hexagonal close-packed ruthenium, at 4 GPa / PBEsol / lattice constant a: 2.682 Å / lattice constant c: 4.228 Å / density: 12.75 g/cm³ / mean distance to the nearest neighbour: 2.620 Å / shortest distance from Ru to its first shell of neighbours: 2.620 Å / longest distance from Ru to its first shell of neighbours: 2.682 Å [experimental value: Ru (hcp, P63/mmc) at ambient pressure: density = 12.37 g/cm³; Ru (hexagonal, P63/mmc) at ambient pressure: a = 2.71, c = 4.28 Å]
Ni₂PdPt (#12) / PBEsol / lattice constant a: 8.489 Å / lattice constant b: 2.666 Å / lattice constant c: 4.618 Å / density: 13.54 g/cm³ / mean distance to the nearest neighbour: 2.583 Å / β of the conventional cell: 100.4 °
TiHfO₂S₂ (#65), at 12 GPa / PBEsol / lattice constant a: 6.529 Å / lattice constant b: 8.462 Å / lattice constant c: 3.074 Å / density: 6.306 g/cm³ / mean distance to the nearest neighbour: 2.103 Å / shortest distance from O to its first shell of neighbours: 1.954 Å
ordered TiSi₀.₅Ge₀.₅ (#47), at 10 GPa / PBE / lattice constant a: 3.601 Å / lattice constant b: 3.750 Å / lattice constant c: 4.253 Å / density: 5.680 g/cm³ / mean distance to the nearest neighbour: 2.599 Å / shortest distance from Si to its first shell of neighbours: 2.599 Å
Mn₄LaC (#38) / PBE / lattice constant a: 6.915 Å / lattice constant b: 9.052 Å / lattice constant c: 5.383 Å
Zr₂PbSrO₆ (#25), +1.5% uniaxial strain along [010] / PBEsol / lattice constant a: 4.104 Å / lattice constant b: 8.384 Å / lattice constant c: 4.190 Å / density: 6.602 g/cm³ / mean distance to the nearest neighbour: 2.153 Å / shortest distance from O to its first shell of neighbours: 1.995 Å
La2Au4GaSb (R-3m), -1.2% biaxial strain in the (10-10) plane / PBEsol / lattice constant a: 5.102 Å / lattice constant c: 23.96 Å / density: 11.81 g/cm³ / mean distance to the nearest neighbour: 2.884 Å / shortest distance from La to its first shell of neighbours: 2.960 Å / longest distance from La to its first shell of neighbours: 3.620 Å
Ni₇Ba₂F₁₈ (#2) / PBE+U / lattice constant a: 6.996 Å / lattice constant b: 7.305 Å / lattice constant c: 7.537 Å [experimental value: a = 6.937, b = 7.229, c = 7.456 Å (diffraction, on the paper's own axes)]
MoNb₂TiN₄ (#156), +1% biaxial strain in the (11-20) plane / r²SCAN / lattice constant a: 2.925 Å / lattice constant c: 11.44 Å / density: 7.621 g/cm³ / mean distance to the nearest neighbour: 2.184 Å / shortest distance from Ti to its first shell of neighbours: 2.161 Å / longest distance from Ti to its first shell of neighbours: 2.194 Å
B2 ZrRu (Pm-3m), at 4 GPa / PBEsol / lattice constant a: 3.212 Å / density: 9.639 g/cm³ / mean distance to the nearest neighbour: 2.781 Å / shortest distance from Ru to its first shell of neighbours: 2.781 Å / longest distance from Ru to its first shell of neighbours: 2.781 Å / change in volume: -1.899 % [experimental value: ZrRu (Pm-3m) at ambient pressure: a = 3.25 Å (diffraction)]
SnCaNa₂O₄ (#12) / PBEsol / lattice constant a: 11.13 Å / lattice constant b: 3.257 Å / lattice constant c: 5.725 Å / density: 4.370 g/cm³ / mean distance to the nearest neighbour: 2.197 Å / β of the conventional cell: 100.3 °
NbTi₅C₃N₃ (#156) / PBE / lattice constant a: 3.050 Å / lattice constant c: 15.03 Å / density: 5.627 g/cm³ / mean distance to the nearest neighbour: 2.150 Å